Q: What does r²SCAN0 give for CaGa₂O₄ [#33]?
A: The static relative permittivity is 11.
Experiment gives CaGa2O4 (phase not stated) a static permittivity of 10.6 (ceramic, at microwave frequency, sintered at 1275 C).

Q: What does revPBE give for zabuyelite (Li₂CO₃)?
A: The static relative permittivity is 6.
Experimentally, Li2CO3 (C2/c) has a static permittivity of 4.9 (291 K, at 200 kHz).

Task: estimate the LDA result for alpha-Al₂O₃.
Answer: static relative permittivity 10
In experiments on Al2O3 (R-3c), the static permittivity is 9.8 (corundum, substrate ceramic).

Task: estimate the r²SCAN+D3 result for monoclinic LaPO₄.
Answer: static relative permittivity 12
In experiments on it, the static permittivity is 11.1 (ceramic, microwave frequency).

Task: estimate the LDA result for rocksalt NaF [#225].
Answer: static relative permittivity 5
Experimentally, it has a static permittivity of 4.96 (bulk).

Task: estimate the r²SCAN+D4 result for cryolite (Na₃AlF₆).
Answer: static relative permittivity 6
Experiment gives it a static permittivity of 8.1 (cryolite).

Q: What does revPBE+D3 give for Ba3NiTa2O9 [P-3m1]?
A: The static relative permittivity is 28.
Measurements on Ba3NiTa2O9 (P-3m1) find a static permittivity of 23 (ceramic, at 7 GHz).

Q: What does PBE+D3 give for tetragonal PbWO₄ (remark: D3 may have made this false)?
A: The static relative permittivity is 23.
As measured, PbWO4 (I41/a) has a static permittivity of 21.4 (ceramic, microwave frequency).

Task: estimate the PBE0 result for LiIO3 [P63].
Answer: static relative permittivity 7
Measurements on LiIO3 (P63) find a static permittivity of 6.6 (for longitudinal-wave transducer element).

Task: estimate the r²SCAN+U+rVV10, with HSE06's ε∞ result for lawrencite (FeCl₂) [#166].
Answer: static relative permittivity 6

Q: What does r²SCAN0 give for ZnTe?
A: The static relative permittivity is 10.
As measured, ZnTe (F-43m) has a static permittivity of 10.1.

Task: estimate the PBE result for GdScO3 [Pnma].
Answer: static relative permittivity 31
Experiment gives it a static permittivity of 23.8 (capacitance at room temperature).

Q: What does PBE+D3 give for BaZnF₄ [#36]?
A: The static relative permittivity is 14.

Task: estimate the r²SCANh result for Ba₅Nb₄O₁₅ [#164].
Answer: static relative permittivity 71
In experiments on it, the static permittivity is 39 (ceramic, at microwave frequency).

Task: estimate the revPBE+D3 result for CaFeSi2O6 [C2/c].
Answer: static relative permittivity 36
Experimentally, it has a static permittivity of 8.99 (hedenbergite, diopside type).

Task: estimate the HSEsol result for zincblende BeTe.
Answer: static relative permittivity 8